Computed values

r²SCAN+rVV10 predicts that tetragonal BaTiO3 [P4mm, no. 99] has a cell volume per atom of 12.8 Å³ per atom. Experiment gives BaTiO3 (P4mm) a volume of 12.85 Å³/atom (diffraction).